Simulation summary

When rhombohedral SnZn4O5 [No. 160] is calculated with BLYP (remark: doubtful: it includes the strain energy of another functional's geometry), the formation energy from the elements is -1.45 eV/atom.

We ran B3LYP on rhombohedral ScBiSe2Te [No. 160] and found that its calculated energy gap is 1.45 eV.

When pyrite-type palladium diselenide is calculated with PBEsol, the average volume per atom is 19.4 Å³/atom. As measured, PdSe2 (Pbca) has a volume of 21.20 Å³/atom (diffraction).

When tetragonal ZnGeSi2P4 [No. 82] is calculated with RPBE (remark: doubtful: it includes the strain energy of another functional's geometry), the formation energy from the elements is -0.04 eV/atom.

When cubic chromium dihydride (CrH2) [No. 225] is calculated with SevenNet-l3i5 (machine-learned potential) (remark: not the ground state; without LO-TO splitting), the maximum zone-center phonon frequency (no LO-TO splitting) is 1322 cm⁻¹.

When cubic tellurium (Te) [No. 221] (under 3 GPa pressure) is calculated with LDA, the DOS within ~0.2 eV of EF is 0.537 states/eV per atom.

When tetragonal CsCr2P2 [No. 139] is calculated with PBEsol (remark: without LO-TO splitting), the maximum zone-center phonon frequency (no LO-TO splitting) is 404 cm⁻¹.

We ran rev-vdW-DF2 on rhombohedral Ge2Bi2Te5 [No. 160] (-1% equibiaxial strain in (0001)) and found that its length of lattice vector a is 4.245 Å, its c lattice constant is 54.42 Å, its D_calc is 7.047 g/cm³, its average nearest-neighbor distance ⟨dNN⟩ is 2.979 Å, its shortest Te–neighbor distance in the first coordination shell is 2.834 Å and its longest Te bond length in the first coordination shell is 3.283 Å. When unstrained Ge2Bi2Te5 (trigonal, P-3m1) is measured, the density is 7.28 g/cm³ (87 K, from X-ray cell).

We ran vdW-DF-cx on monoclinic Ga2AlBN4 [No. 8] (under 1.5 GPa pressure) and found that its calculated Eg (direct) is 2.009 eV.

When Mo6CoSe8 [R-3] is calculated with PBE, the total magnetic moment per atom is 0.17 μ_B/atom.

When trigonal KAuBr2 [No. 164] (in the unit cell of KTlBr2) is calculated with HSE03, the calculated energy gap is 1.78 eV.

We ran PBEsol on a sheet of CoCrO4 and found that its DOS within ~0.2 eV of EF is 0.589 states/eV per atom and its degree of spin polarisation around EF is 95.44 %.

When a sheet of HfZrSn2Te8 is calculated with r²SCAN, the average nearest-neighbor distance ⟨dNN⟩ is 2.901 Å, the out-of-plane distance between the outermost atoms is 3.625 Å, the length of lattice vector a is 4.039 Å, the lattice parameter b is 14.32 Å and the ⟨dNN⟩ (Te site, 3-fold coordination) is 2.934 Å.

We ran PBE on trigonal MgHg2S2Se [No. 156] and found that its average volume per atom is 26.9 Å³/atom.

When orthorhombic Sr3P4 [No. 43] (+1.5% [001] uniaxial strain) is calculated with PBEsol, the strain-induced change in total energy is 1.188 meV per atom and the uniaxial stress (tension positive) is 1.088 GPa.

When rhombohedral barium manganate(V) (Ba3Mn2O8) [No. 166] (+1.5% [0001] uniaxial strain) is calculated with HSE06, the maximum atom-resolved spin moment is 1.789 Bohr magnetons.

We ran PBE on hexagonal ZrRuBi [No. 189] (under 6 GPa pressure) and found that its DOS within ~0.2 eV of EF is 0.640 states/eV per atom.

When natrite (soda ash) (-0.75% equibiaxial strain in (001)) is calculated with PBE, the calculated Eg (direct) is 3.912 eV.

We ran rev-vdW-DF2 on orthorhombic SbB3N4 [No. 25] (under 1.5 GPa pressure) and found that its DOS within ~0.4 eV of EF is 0.097 states/eV per atom.

When hexagonal ScAuC [No. 186] is calculated with PBE, the average volume per atom is 15.3 Å³/atom.

When Pb3ZrSn2O9 [Cm] is calculated with HSEsol, the calculated energy gap is 4.13 eV.

We ran PBE on SC16 gallium(III) arsenide and found that its E − E(NiAs-type) is -207.8 meV per atom.

We ran PBE on cubic Pr12Ni6Pb [No. 204] and found that its length of lattice vector a is 10.16 Å.

When hexagonal ZrMoS4 [No. 187] is calculated with rVV10, the formation energy from the elements is -1.14 eV/atom.

We ran HSE06@PBE on monoclinic HZO (HfZrO4) [No. 7] (-1.6% equibiaxial strain in (001)) and found that its calculated energy gap is 6.04 eV.

When a free-standing 2D crystal of GeSb2S4 (strained -1% along both in-plane axes) is calculated with rev-vdW-DF2 (remark: doubtful), the ionization potential (IP) is 6.12 eV.

When a free-standing 2D crystal of PdTiMoSe6 (strained +1.2% along both in-plane axes) is calculated with PBE, the average nearest-neighbor distance ⟨dNN⟩ is 2.532 Å, the out-of-plane distance between the outermost atoms is 3.853 Å, the shortest Pd–neighbor distance in the first coordination shell is 2.472 Å and the longest Pd bond length in the first coordination shell is 2.493 Å.

We ran PBE on Sc2Ge2S5 [P-3m1] (remark: doubtful: it includes the strain energy of another functional's geometry) and found that its formation energy from the elements is -1.09 eV/atom.

When orthorhombic NbV2Si6 [No. 21] (under 4 GPa pressure) is calculated with PBE, the DOS within ~0.2 eV of EF is 0.476 states/eV per atom.

We ran PBEsol on tetragonal Ba2NiCl4I2 [No. 139] and found that its maximum atom-resolved spin moment is 1.377 Bohr magnetons and its directionally averaged hole effective mass (harmonic mean) is 0.807 m_0.

When Bi2ScAlO6 [P-6m2] is calculated with PBEsol, the lowest zone-centre optic mode frequency (negative when imaginary) is 47.95 cm⁻¹, the relative permittivity εr (electronic contribution, averaged over directions) is 5.680 and the directionally averaged long-wavelength refractive index is 2.383.

We ran PBE on trigonal TiTa3C4 [No. 156] and found that its calculated energy gap is 0.00 eV.